Computed values

* HfNb2B4 (space group Immm): DFT (PBEsol) DOS near E_F (about ±0.4 eV) 0.176 states/eV per atom
* Al4P3As (space group Pmm2), neutral aluminum vacancy (V_Al) (next to 4 P), 32-atom host supercell, chemical potentials taken from the elemental phases: hybrid DFT (HSE06) defect formation energy 5.71 eV
* In3B2As4Sb (space group P1), substitutional sulfur on the arsenic site (S_As) (site 2 of 4), 1 of 16 replaced: hybrid DFT (HSE06) (remark: doubtful: it includes the strain energy of another functional's geometry) substitutional energy -0.01 eV
* Nb2VC2 (001) (space group C2/m), d_slab = 16.5 Å: hybrid DFT (HSE06) DOS near E_F (about ±0.2 eV) 0.361 states/eV per atom
* YNi4As2 (001) (space group P4_2/mnm), d_slab = 7.5 Å: DFT (r2SCAN) surface energy γ 1.66 J m⁻²
* Sc4C2SbP (space group P-6m2), Bi substituting for Sb, 1 in 4: DFT (PBEsol) substitutional energy 0.27 eV
* monoclinic Ba2CuSi2O7, neutral barium vacancy (V_Ba), 24-atom host supercell, chemical potentials taken from the elemental phases: DFT (r2SCAN) defect formation energy 9.67 eV
* BaCa2MgSi2O8 (space group P-3): DFT (r2SCAN) a 5.425 Å, c-axis length 6.800 Å [measured: a = 5.427, c = 6.795 Å (diffraction)]
* BaCu2HfSe4 (100) (space group I222), d_slab = 12.6 Å: hybrid DFT (HSE06) VBM depth below vacuum 5.89 eV
* Ta5Sb4 (001) (space group I4/m), d_slab = 3.5 Å: hybrid DFT (HSE06) computed electronic band gap 0.00 eV
* pyrochlore In2Ge2O7, substitutional ruthenium on the germanium site (Ru_Ge), 1 of 8 replaced: r²SCAN+rVV10 total spin moment per cell 2 μ_B
* CoPd2Al3 (space group P4/mmm): DFT (r2SCAN) cell volume per atom 13.3 Å3/atom